DFT results

r2SCAN predicts that Rb2TeO3 (P-3, trigonal) has an average volume per atom of 23 Å³/atom. Measurements on Rb2TeO3 (C2/m) find a volume of 22.73 Å³/atom (diffraction).
r2SCAN+U predicts that Sc3GaTi2O10 (P21) has an average volume per atom of 11 Å³/atom.
r2SCAN gives CsAu3Ga2 (Pnma, orthorhombic) an average volume per atom of 23 Å³/atom. Experimentally, it has a volume of 22.58 Å³/atom (293 K, diffraction).
HSEsol gives CaGe3Se4 (R3m) an average volume per atom of 24 Å³/atom.
HSE06 gives zinc blende InSb (F-43m, cubic) an average volume per atom of 35 Å³/atom. As measured, InSb (F-43m) has a volume of 34.12 Å³/atom (diffraction).
r2SCAN predicts that Mn3Co4Si (R-3m) has an average volume per atom of 11 Å³/atom.
r2SCAN predicts that La5CO4 (Immm, orthorhombic) has an average volume per atom of 18 Å³/atom.
r2SCAN predicts that Mn4O7 (P-1, triclinic) has an average volume per atom of 10 Å³/atom.
r2SCAN predicts that Zr4GeSb3 (Pm-3m) has an average volume per atom of 24 Å³/atom.
r2SCAN+rVV10 predicts that CuHg2InSe4 (I-42m, tetragonal) has an average volume per atom of 27 Å³/atom.
r2SCAN+U gives Bi2FeO6 (P312, trigonal) an average volume per atom of 13 Å³/atom.
r2SCAN+D4 gives Ga4TeSe3 (P63mc) an average volume per atom of 26 Å³/atom.
r2SCAN+rVV10 gives CaIn2Bi (P4mm, tetragonal) an average volume per atom of 28 Å³/atom.
rev-vdW-DF2 predicts that La2SbI2 (P-3m1) has an average volume per atom of 39 Å³/atom.
r2SCAN predicts that Lu3Ru2Ge3 (Cmcm, orthorhombic) has an average volume per atom of 19 Å³/atom.
optB86b-vdW predicts that InAsSe (Pnma, orthorhombic) has an average volume per atom of 27 Å³/atom.
r2SCAN+rVV10 predicts that Ba4GeAs4 (P-43n, cubic) has an average volume per atom of 33 Å³/atom. Experimentally, it has a volume of 33.56 Å³/atom (diffraction).
HSE06+D3 predicts that SrZrSe3 (Pnma, orthorhombic) has an average volume per atom of 24 Å³/atom.
PBEsol gives LaGa2 (P6/mmm) an average volume per atom of 23 Å³/atom. Experimentally, it has a volume of 23.72 Å³/atom (293 K, diffraction).
r2SCAN gives LuMg2 (Fd-3m) an average volume per atom of 25 Å³/atom.
r2SCAN predicts that CeMg2Rh (Cmcm) has an average volume per atom of 22 Å³/atom.
r2SCAN+rVV10 predicts that CsRbO2 (P-62m, hexagonal) has an average volume per atom of 22 Å³/atom.
r2SCAN+rVV10 gives Rb2Hg3Sn2S8 (P21/c) an average volume per atom of 29 Å³/atom.
r2SCAN gives CdIn2GeN4 (I-42m, tetragonal) an average volume per atom of 14 Å³/atom.
r2SCAN predicts that Sr3Si2As4 (C2/c, monoclinic) has an average volume per atom of 27 Å³/atom. In the lab, Sr3Si2As4 (C2/c) shows a volume of 26.78 Å³/atom (diffraction).
r2SCAN+rVV10 predicts that Rb2NaTmCl6 (Fm-3m, cubic) has an average volume per atom of 29 Å³/atom. Experimentally, Rb2NaTmCl6 (P4/nbm) has a volume of 29.38 Å³/atom (diffraction).
r2SCAN+U gives beta-CuNb2O6 an average volume per atom of 11 Å³/atom. As measured, it has a volume of 11.26 Å³/atom (diffraction).
r2SCAN predicts that Nd6RuO12 (R-3, rhombohedral) has an average volume per atom of 15 Å³/atom.
r2SCAN gives cubic perovskite SrCoO3 (Pm-3m, cubic) an average volume per atom of 11 Å³/atom. In the lab, SrCoO3 (Pm-3m) shows a volume of 11.23 Å³/atom (diffraction).
r2SCAN+rVV10 predicts that KCdSb (P4/nmm, tetragonal) has an average volume per atom of 31 Å³/atom.
r2SCAN gives TaAu3 (P4/mmm, tetragonal) an average volume per atom of 17 Å³/atom.
r2SCAN predicts that La3Cu2Sn7 (Cmmm, orthorhombic) has an average volume per atom of 26 Å³/atom.